First-principles data

NaCs$_{2}$AsCl$_{6}$ [Fm$\bar{3}$m, No. 225] / HSE06 hybrid DFT / calculated band gap 3.94 eV
CoNi$_{2}$NaO$_{6}$ [C2/m, No. 12] / r²SCAN+U / calculated band gap 1.76 eV
GaZnNa$_{2}$F$_{8}$ [Cmmm, No. 65] / HSE06 hybrid DFT / calculated band gap 1.71 eV
CaFe$_{3}$C$_{4}$O$_{12}$ [R3, No. 146] / HSE06 hybrid DFT / calculated band gap 3.80 eV
NpK$_{2}$RbO$_{5}$ [Immm, No. 71] / HSE06 hybrid DFT / calculated band gap 3.16 eV
NdSbO$_{4}$ [P2$_{1}$/c, No. 14] / HSE06 hybrid DFT (remark: 4f levels left out) / calculated band gap 4.15 eV
RuCaO$_{3}$ [R$\bar{3}$, No. 148] / HSE06 hybrid DFT / calculated band gap 2.17 eV [measured: RuCaO3 (Pnma): band gap = 0 eV (a metal, no gap)]
PS$_{2}$ [P2$_{1}$, No. 4] / HSE06 hybrid DFT / calculated band gap 2.37 eV
UPdSe$_{4}$ [P2/m, No. 10] / r²SCAN+rVV10 / calculated band gap 0.00 eV
Ba$_{3}$RhB$_{3}$O$_{9}$ [R$\bar{3}$, No. 148] / HSE06 hybrid DFT / calculated band gap 3.81 eV
C$_{12}$H$_{16}$O$_{3}$ [P$\bar{1}$, No. 2] / HSE06 hybrid DFT / calculated band gap 3.77 eV
V$_{2}$BiLaO$_{8}$ [I$\bar{4}$m2, No. 119] / HSE06 hybrid DFT / calculated band gap 4.46 eV